Formula	Space group	System	experiment	Theory	Result
ordered Cu2Al0.5Ga0.5	#47	-	-	HSEsol	mean density of states in a window of roughly ±0.4 eV centred on E_F 0.186 states/eV per atom
zirconium(IV) oxide	#61	-	ZrO2 (P21/c): volume 11.70 Å³/atom (diffraction)	MACE-MPA-0 (machine-learned potential)	volume 13.9 Å³/atom
ordered Sn0.25Si0.75Te2	#5	-	-	MACE-MPA-0 (machine-learned potential)	E_form -0.07 eV per atom
AgAuNiSn	#156	5 GPa	-	AM05	mean density of states in a window of roughly ±0.2 eV centred on E_F 0.391 states/eV per atom
MgSc2HfN4	#10	-	-	r²SCAN	volume 11.2 Å³/atom
La2CuAu3Sn4	#115	biaxially strained by -0.8% in the (110) plane	-	r²SCAN	volume 23.7 Å³/atom
gallium sesquiselenide	#169	-	Ga2Se3 (phase not stated): formation enthalpy -405.85 kJ/mol (298 K)	r²SCAN	E_form -0.70 eV per atom
CaIn	#221	-	-	GGA-PBEsol	volume 27.4 Å³/atom
Sr4CdS5	#87	-	-	r²SCAN	E_form -2.08 eV per atom
Ta7Mo	#123	biaxially strained by +1% in the (001) plane	-	r²SCAN	mean density of states in a window of roughly ±0.2 eV centred on E_F 1.191 states/eV per atom; average in-plane normal stress (+ tensile, − compressive) 2.289 GPa
CrRhPtPd	#99	biaxially strained by -3% in the (100) plane	-	PBEsol+DMFT	calculated VBM–CBM gap 0.00 eV
Ba5As3	#193	biaxially strained by +4.5% in the (0001) plane	-	r²SCAN	volume 39.5 Å³/atom